{"compound": "cesium potassium cadmium phosphide Cs2K2CdP2", "space_group": "R-3m, rhombohedral", "method": "SCAN", "enthalpy of formation [eV per atom]": -0.45}
{"compound": "Mg-Ti-Sn compound Mg5TiSn2", "space_group": "C222, orthorhombic", "method": "SOGGA", "enthalpy of formation [eV per atom]": -0.13}
{"compound": "Hf-Ta-Al compound HfTaAl2", "space_group": "Cmmm, orthorhombic", "method": "r2SCAN", "enthalpy of formation [eV per atom]": -0.32}
{"compound": "IrSiGe", "space_group": "Pmn21, orthorhombic", "method": "GAM", "enthalpy of formation [eV per atom]": -0.16}
{"compound": "Ta3In", "space_group": "P4/mmm", "method": "LDA", "remark": "doubtful: it includes the strain energy of another functional's geometry", "enthalpy of formation [eV per atom]": 0.03}
{"compound": "Cd4TeO3", "space_group": "P-43m, cubic", "method": "vdW-DF-cx", "remark": "doubtful: it includes the strain energy of another functional's geometry", "enthalpy of formation [eV per atom]": -0.74}
{"compound": "NaGaGeSe4", "space_group": "I-4, tetragonal", "method": "PBEsol", "enthalpy of formation [eV per atom]": -0.57}
{"compound": "Tl2Au4SbBi", "space_group": "Fmmm, orthorhombic", "method": "WC", "remark": "doubtful: it includes the strain energy of another functional's geometry", "enthalpy of formation [eV per atom]": 0.11}
{"compound": "Hf-Zr-Cu-Au compound Hf2Zr8CuAu", "space_group": "I4/mmm, tetragonal", "method": "r2SCAN", "enthalpy of formation [eV per atom]": -0.10}
{"compound": "xenotime-type LuPO4", "experimental value": "formation enthalpy = -1956 kJ/mol, or -3.378 eV/atom (powder, 298.15 K, oxide-melt solution calorimetry)", "method": "LAK", "enthalpy of formation [eV per atom]": -3.34}
{"compound": "W6Pb2GeP3", "space_group": "Cmm2, orthorhombic", "method": "PET-OMAD-S (machine-learned potential)", "enthalpy of formation [eV per atom]": 0.15}
{"compound": "SnSiGe3", "space_group": "C2/m", "method": "r2SCAN", "enthalpy of formation [eV per atom]": 0.05}
{"compound": "W4GaGeC2", "space_group": "P-6m2, hexagonal", "method": "MS0", "remark": "doubtful: it includes the strain energy of another functional's geometry", "enthalpy of formation [eV per atom]": 0.22}
{"compound": "YTeH", "space_group": "C2/m, monoclinic", "method": "r2SCAN+rVV10", "enthalpy of formation [eV per atom]": -0.62}
{"compound": "ordered AlP0.8As0.2", "space_group": "Imm2, orthorhombic", "method": "PET-OMAD-S (machine-learned potential)", "enthalpy of formation [eV per atom]": -0.54}
{"compound": "Ti4Se5", "space_group": "I4/m", "method": "PBEsol", "enthalpy of formation [eV per atom]": -1.12}
{"compound": "indium gallium aluminum phosphide InGa2Al3P6", "space_group": "Pmm2, orthorhombic", "method": "PET-OMAD-S (machine-learned potential)", "enthalpy of formation [eV per atom]": -0.44}
{"compound": "Pd-Pt-Ag compound PdPt3Ag", "space_group": "C2/c, monoclinic", "method": "r2SCAN", "enthalpy of formation [eV per atom]": 0.00}
{"compound": "ordered Sr0.75Ca0.25RhSn", "space_group": "I4mm, tetragonal", "method": "r2SCAN", "enthalpy of formation [eV per atom]": -0.69}
{"compound": "scandium zirconium tin carbide ScZrSnC", "space_group": "P-6m2, hexagonal", "method": "optB88-vdW", "enthalpy of formation [eV per atom]": -0.85}
{"compound": "Ca4Se2BrCl3", "space_group": "Cm", "method": "r2SCAN", "enthalpy of formation [eV per atom]": -2.52}
{"compound": "magnesium cadmium oxide Mg2CdO3", "space_group": "C2/c, monoclinic", "method": "r2SCAN", "enthalpy of formation [eV per atom]": -2.32}
{"compound": "W-Au compound W5Au", "space_group": "Cmmm, orthorhombic", "method": "PET-MAD-S 1.6 (machine-learned potential)", "enthalpy of formation [eV per atom]": 0.30}
{"compound": "LiSrCuCl5F", "space_group": "P1, triclinic", "method": "HSE06", "enthalpy of formation [eV per atom]": -1.65}